Simulation summary

gamma-SnF₂ [P4₁2₁2] by r2SCAN+rVV10 -> volume 17.4 Å³ per atom [measured: SnF2 (P212121): volume = 18.11 Å³/atom (diffraction)]
P3O6F3 [R3m] by r2SCAN+rVV10 -> volume 13.9 Å³ per atom
Co₃Cu₅ [Pmmm] by r2SCAN -> volume 11.2 Å³ per atom
Mg8VO9 [I4/mmm] by r2SCAN -> volume 9.4 Å³ per atom
NaLiLu₂(NO₃)₈ [P1] by HSE06 -> volume 12.8 Å³ per atom
Li₃SbS₄ [Pmn2₁] by r2SCANh -> volume 21.9 Å³ per atom
YBiIrSe₅ [P2₁/m] by r2SCAN+rVV10 -> volume 25.4 Å³ per atom
Sc2Si [I4/mcm] by r2SCAN -> volume 20.3 Å³ per atom
CuCoF₃ [Pmma] by r2SCAN+U -> volume 13.1 Å³ per atom
LiInF₄ [I4₁/a] by r2SCAN -> volume 10.9 Å³ per atom [measured: LiInF4 (Pbcn): volume = 11.54 Å³/atom (diffraction)]
SrW4Ge [P21/m] by r2SCAN -> volume 20.9 Å³ per atom
Au₂TiSi [Cmcm] by r2SCAN -> volume 16.3 Å³ per atom